{"compound": "Ca₂Ga₂O₅", "space_group": "Ima2", "method": "r²SCAN", "volume [Å³ per atom]": 12.1}
{"compound": "K₃Fe₂ZnF₉", "space_group": "P4/mmm", "method": "PBE+U", "volume [Å³ per atom]": 14.5}
{"compound": "PbCaTi₂O₆", "space_group": "P4/mmm", "system": "at 8 GPa", "method": "PBEsol", "volume [Å³ per atom]": 11.3}
{"compound": "LuAgV₄O₁₂", "space_group": "P1̄", "method": "PET-MAD-S 1.6 (machine-learned potential)", "volume [Å³ per atom]": 14.9}
{"compound": "SnO₂", "space_group": "Fddd", "method": "optB86b-vdW", "volume [Å³ per atom]": 23.0, "experimental value": "SnO2 (P42/mnm): volume 11.91 Å³/atom (diffraction)"}
{"compound": "Gd₅Ru₃Zn₂", "space_group": "I2₁3", "method": "PBE+U", "volume [Å³ per atom]": 22.7}
{"compound": "Ti", "space_group": "Im3̄m", "method": "PBEsol", "volume [Å³ per atom]": 16.5, "experimental value": "volume 17.68 Å³/atom (298 K, diffraction)"}
{"compound": "SnGe", "space_group": "Fmmm", "method": "CHGNet 0.3.0 (machine-learned potential)", "volume [Å³ per atom]": 25.2}
{"compound": "mullite-type Bi₂Al₄O₉", "system": "+2% biaxial strain in the (001) plane", "method": "PBEsol", "volume [Å³ per atom]": 12.3, "experimental value": "unstrained Bi2Al4O9 (Pbam): volume 11.91 Å³/atom (diffraction)"}
{"compound": "ferroelectric LiNbO3", "space_group": "R3c", "system": "-3% uniaxial strain along [11-20]", "method": "PET-MAD-S 1.6+D3(BJ) (machine-learned potential)", "volume [Å³ per atom]": 10.2, "experimental value": "unstrained LiNbO3 (R3c): volume 10.55 Å³/atom (diffraction)"}
{"compound": "ordered Si₁.₅Ge₁.₅N₄", "space_group": "R3", "method": "PBE", "volume [Å³ per atom]": 10.7}
{"compound": "Zn2GaSc3O8", "space_group": "Cm", "method": "SevenNet-l3i5 (machine-learned potential)", "volume [Å³ per atom]": 12.1}
{"compound": "ScGa₂AlN₄", "space_group": "P3m1", "system": "at 4 GPa", "method": "WC", "volume [Å³ per atom]": 11.8}
{"compound": "PbSb2O6-type CaSb₂O₆", "system": "+1.5% uniaxial strain along [1-100]", "method": "SevenNet-0 (machine-learned potential)", "volume [Å³ per atom]": 14.0, "experimental value": "unstrained CaSb2O6 (P-31m): volume 13.27 Å³/atom (294 K, diffraction)"}
{"compound": "ZnNSe₃", "space_group": "C2/m", "method": "LDA", "volume [Å³ per atom]": 18.9}
{"compound": "Hf₈C₅", "space_group": "R3̄m", "method": "PBE", "volume [Å³ per atom]": 15.3}
{"compound": "CuAlOSe", "space_group": "Pmm2", "method": "PBE+D3(BJ)", "volume [Å³ per atom]": 18.4}
{"compound": "TiCrC₂", "space_group": "R3̄m", "method": "PBEsol", "volume [Å³ per atom]": 8.9}
{"compound": "In3AlN4", "space_group": "P3m1", "method": "GFN1-xTB (tight binding)", "volume [Å³ per atom]": 16.1}
{"compound": "TaNbO₅", "space_group": "Pm", "system": "-1% biaxial strain in the (010) plane", "method": "CHGNet 0.3.0 (machine-learned potential)", "volume [Å³ per atom]": 14.0}
{"compound": "Ti8C5", "space_group": "R-3m", "system": "at 8 GPa", "method": "PBE", "volume [Å³ per atom]": 11.9}
{"compound": "Re3Co3Pt2", "space_group": "P-6m2", "method": "PET-OMat-S (machine-learned potential)", "volume [Å³ per atom]": 13.6}
{"compound": "Pb₂SnNb₃O₉", "space_group": "P3̄m1", "system": "-0.8% biaxial strain in the (0001) plane", "method": "r²SCAN", "volume [Å³ per atom]": 13.3}
{"compound": "Rh₆PbGe", "space_group": "P6̄m2", "system": "+2.4% biaxial strain in the (0001) plane", "method": "PBE", "volume [Å³ per atom]": 15.7}
{"compound": "BaHfSi3O9", "space_group": "P-6c2", "method": "r²SCAN", "volume [Å³ per atom]": 14.2, "experimental value": "volume 14.20 Å³/atom (diffraction)"}
{"compound": "SrCaNCl", "space_group": "R3m", "system": "+2.4% biaxial strain in the (0001) plane", "method": "PET-OMAD-S (machine-learned potential)", "volume [Å³ per atom]": 21.0}
{"compound": "BeZn₄Se₅", "space_group": "I4̄m2", "method": "PBE", "volume [Å³ per atom]": 22.2}
{"compound": "ordered BeI₁.₂₅Br₀.₇₅", "space_group": "P1", "method": "PET-MAD-S 1.6+D3(BJ) (machine-learned potential)", "volume [Å³ per atom]": 31.7}
{"compound": "NiFe", "space_group": "R3̄m", "system": "-0.8% biaxial strain in the (0001) plane", "method": "MACE-MPA-0 (machine-learned potential)", "volume [Å³ per atom]": 11.3, "experimental value": "unstrained NiFe (P4/mmm): volume 11.49 Å³/atom (diffraction)"}
{"compound": "ordered InAs₀.₆₂₅Sb₀.₃₇₅", "space_group": "Pm", "system": "+1.5% biaxial strain in the (100) plane", "method": "PBE", "volume [Å³ per atom]": 32.8}
{"compound": "HfW₃Mo₂N₆", "space_group": "P3̄m1", "system": "at 16 GPa", "method": "SevenNet-0 (machine-learned potential)", "volume [Å³ per atom]": 10.1}
{"compound": "InN", "system": "-1.2% biaxial strain in the (11-20) plane", "method": "PBEsol", "volume [Å³ per atom]": 15.3, "experimental value": "unstrained InN (P63mc): volume 15.39 Å³/atom (diffraction)"}